Calculated properties

According to DFT (r2SCAN), ordered GaAs0.5P0.5 (Pmc21, orthorhombic) (1 + 1 superlattice) has a hole mass (harmonic mean over directions) of 0.238 m_e.
According to DFT (r2SCAN), In2AlGaN3As (P3m1, trigonal) (1 + 1 superlattice) has a volume of 15.8 Å³ per atom.
At the DFT (r2SCAN) level, Zr8Co2IrPt (P4212) (2 + 2 superlattice) shows a density of 8.823 g/cm³, a mean distance to the nearest neighbour of 2.762 Å, a lattice constant a of 6.470 Å, a lattice constant c of 11.11 Å, a mean distance from Pt to its 10 nearest neighbours of 2.782 Å and a mean distance from Ir to its 10 nearest neighbours of 2.772 Å.
In experiments on AlN (P63mc), the volume is 10.43 Å³/atom (diffraction). According to vdW-DF-cx, aluminium nitride has a volume of 10.6 Å³ per atom.
According to rMGGAC, CoNiInBi (Pmn21, orthorhombic) has a density of states within about 0.4 eV of the Fermi level of 0.697 states/eV per atom.
In the lab, Y (P63/mmc) shows a band gap of 0 eV (α, a metal, no gap). According to WC, hcp Y (P63/mmc) has a calculated band gap of 0.00 eV.
According to DFT (r2SCAN), Rb2Al2BiAsH2 (Pm) (1 + 1 superlattice) has an energy of formation of -0.45 eV per atom.
At the DFT (r2SCAN) level, Cu3Ni3Sn2 (P-6m2, hexagonal) (1 + 1 superlattice) shows a volume of 13.2 Å³ per atom.
According to AM05+U, SrFeO2 (Cmcm) has a net moment of 1.00 μB per atom.
At the hybrid DFT (HSE06) level, WRu2In (Fm-3m, cubic) shows a volume of 15.3 Å³ per atom.
At the OFR2 level, HfZrCu2Ga2 (P-3m1) (1 + 1 superlattice) shows a volume of 15.9 Å³ per atom.
According to r2SCAN-L, YAl2 (Fd-3m) has a volume of 19.8 Å³ per atom.
According to SevenNet-0 (machine-learned potential), Ta4VWMn2 (P4/mmm) (1 + 1 superlattice) has a shear modulus (Hill average) of 39.63 GPa, a Young's modulus (Hill average) of 112.3 GPa, an elastic constant C11 of 316.6 GPa, an elastic constant C12 of 182.9 GPa, an elastic constant C13 of 187.7 GPa and an elastic constant C33 of 286.3 GPa.
According to rMGGAC, MnPtSe4 (C2/m, monoclinic) has a reflectance at 589 nm of 41.79 %, a refractive index at 589 nm of 3.642, an extinction coefficient at 589 nm of 1.865, a refractive index at 193 nm of 1.505 and an extinction coefficient at 193 nm of 1.054.
According to MACE-MPA-0 (machine-learned potential), V6GaIr (Pm-3, cubic) (1 + 1 superlattice) has an elastic Debye temperature of 420.3 K.
According to PET-MAD-S 1.6 (machine-learned potential), Nb5Ag (Cmmm, orthorhombic) has an energy of formation of 0.15 eV per atom.
At the HISS level, BaSrMg2Co2Ga4 (P4/mmm) (2 + 2 superlattice) shows a density of states within about 0.4 eV of the Fermi level of 0.462 states/eV per atom.
Experiment gives InS (Pnnm) a formation enthalpy of -33 kcal/mol, or -0.716 eV/atom (298 K). According to hybrid DFT (HSE06), indium(II) sulfide (Pnnm, orthorhombic) (remark: doubtful: it includes the strain energy of another functional's geometry) has an energy of formation of -0.60 eV per atom.
According to DFT (PBEsol), c-boron monoarsenide has a mean electron mass of 0.29 electron masses.
At the DFT (PBEsol) level, La2PdPtGa2N2 (P21/m) (2 + 2 superlattice) shows an energy of formation of -1.04 eV per atom.
At the AM05 level, Sc2AgMg (Cmcm, orthorhombic) shows a density of states within about 0.4 eV of the Fermi level of 1.025 states/eV per atom.
According to DFT (r2SCAN), Ba2Ag2In (Immm, orthorhombic) has a density of states within about 0.4 eV of the Fermi level of 0.584 states/eV per atom.
At the DFT (PBEsol) level, MnNiAl2 (P4/mmm, tetragonal) shows an energy of formation of -0.47 eV per atom.
According to B3PW91, cerium disulfide (Fm-3m, cubic) has a calculated band gap of 2.08 eV.